FeMn2 (1 0 0) surface (C2/m, No. 12), 13.0-Å-thick slab / DFT (PBEsol) (remark: doubtful) / work function: 4.4 eV
Ru2La5 (P-1, No. 2), substitutional Au on the Ru site, 1 in every 8 substituted / DFT (PBEsol) / substitution energy: -0.9 eV
HgCd5SeTe5 (P3m1, No. 156), substitutional Ga on the Hg site, 1 in every 4 substituted / DFT (LDA) (remark: doubtful: the moment doesn't fit the electron count, so bands are partly filled on this k-mesh) / net spin moment of the cell: 0.553 μB / largest spin moment on one atom: 0.133 μB
BiNa2Rb (Fm-3m, No. 225) / PET-MAD-S 1.6 (machine-learned potential) / volume: 32 Å³ per atom
Al7P4As3 (R3), S substituting for P (site 2 of 2), 1 in 12 / DFT (LDA) (remark: doubtful: it includes the strain energy of another functional's geometry) / substitution energy: 0.0 eV
Li2RbSbBr6 (R-3, No. 148), substitutional Sn on the Sb site, 1 in every 4 substituted / AM05 / substitution energy: 0.0 eV
Ga3In2Sb5 (1 0 0) surface (I-4m2, No. 119), 8.9-Å-thick slab / r²SCAN+rVV10 (remark: doubtful: it includes the strain energy of another functional's geometry) / surface energy: 0.6 J/m²
Al2Ru (0 1 0) surface (Fddd, No. 70), 10.0-Å-thick slab / hybrid DFT (HSE06) / computed band gap: 0.0 eV; vs experiment: bulk Al2Ru (Fddd): band gap 0.3 eV (polycrystal, 95% dense, Arrhenius fit of resistivity above 500 K)
AlAgSiTe2Se2 (C2, No. 5) / hybrid DFT (HSE06) / computed band gap: 2.6 eV
Sn4AgNi2 (R-3m, No. 166), substitutional Cu on the Ni site, 1 in every 8 substituted / DFT (PBEsol) / lattice constant a: 4.225 Å / lattice constant c: 26.68 Å / mean distance from the doped site to its 8 nearest neighbours: 2.689 Å / change in volume per atom: 0.890 %
L12 Ir3Nb, substitutional Cd on the Ir site, 1 in every 24 substituted / optPBE-vdW / substitution energy: 2.1 eV
Fe2As2TeSe (P-1, No. 2) / PET-OMat-S (machine-learned potential) / bulk modulus: 129 GPa
PdIr4Nb5 (1 1 0) surface (P4/mmm, No. 123), 4.0-Å-thick slab / hybrid DFT (HSE06) (remark: doubtful: it includes the strain energy of another functional's geometry) / surface energy: 2.7 J/m²
VCs2F4 (1 0 0) surface (I4/mmm, No. 139), 10.6-Å-thick slab / PBEsol+DMFT (remark: not the ground state) / computed band gap: 3.3 eV
Bi2PoSe2 (R3m, No. 160), atomically thin sheet, 3-layer-thick film / TASK (remark: doubtful) / work function: 6.2 eV
SrAs2O6 (P63/mcm), (10-11) surface, 5.9 Å film / DFT (r2SCAN) / electron affinity: 3.6 eV
Ga2Zn2Y (1 0 0) surface (P4/nmm, No. 129), 8.1-Å-thick slab / DFT (PBEsol) / work function: 4.2 eV
Sn4Hf5 (P63/mcm, No. 193), neutral vacancy on the Hf sublattice (7-fold site), cell size N_atoms = 36 / DFT (r2SCAN) / density of states within about 0.4 eV of the Fermi level: 0.561 states/eV per atom
Ni3Co4Ru (Pmmm, No. 47), neutral Co-on-Ru antisite defect, cell size N_atoms = 32 / DFT (PBEsol) / density of states within about 0.4 eV of the Fermi level: 1.333 states/eV per atom / spin polarisation near the Fermi level: -36.60 % / net spin moment of the cell: 34.47 μB / largest spin moment on one atom: 1.775 μB
Zr2Sn3S5Se5 (P3m1), As substituting for Se (site 5 of 5), 1 in 15 / r²SCAN+D3(BJ) / computed gap between filled and empty levels: 0.000 eV
CuAuNi2 (P4mm, No. 99), substitutional Pt on the Ni site (12-fold site), 1 in every 16 substituted / DFT (r2SCAN) / lattice constant a: 2.729 Å / lattice constant c: 6.857 Å / mean distance from the doped site to its 12 nearest neighbours: 2.595 Å / change in volume per atom: 1.528 %
AlInSe2 (1 0 0) surface (I4/mcm, No. 140), 4.1-Å-thick slab / SG4 / electron affinity: 5.1 eV
RuLaBa2O6 (R-3, No. 148), substitutional Ge on the Ru site, 1 in every 4 substituted / MACE-MPA-0 (machine-learned potential) (remark: not the ground state) / substitution energy: -1.6 eV
CdPtSi (Pnma) / DFT (r2SCAN) / volume: 17 Å³ per atom
ZnTa2Ti2 (1 0 0) surface (Fmmm, No. 69), 3.5-Å-thick slab / MACE-MPA-0 (machine-learned potential) / surface energy: 1.9 J/m²
AlAg5 (P-3m1, No. 164) / EAM (force field) / volume: 17 Å³ per atom
AlAgSiSe4 (I-4, No. 82), substitutional Zn on the Ag site, 1 in every 5 substituted / DFT (r2SCAN) / substitution energy: 1.0 eV
Bi2Sb4Te9 (P3m1, No. 156) / r²SCAN+D3(BJ) / lattice constant a: 4.315 Å / lattice constant c: 31.14 Å
AlGa3Se4 (P3m1, No. 156), substitutional Bi on the Se site (site 5 of 8), 1 in every 24 substituted / DFT (r2SCAN) / computed gap between filled and empty levels: 0.000 eV
AlGa5Sb6 (Pmm2, No. 25), neutral H interstitial, 24-site supercell, all Δμ = 0 relative to the elemental phases / DFT (LDA) / formation energy: 1.2 eV
InMoO4 (I41md, No. 109) / BEEF-vdW / magnetic moment: 0.2 μB per atom
IrBaSbO6 (P312, No. 149) / hybrid DFT (HSE06) / volume: 15 Å³ per atom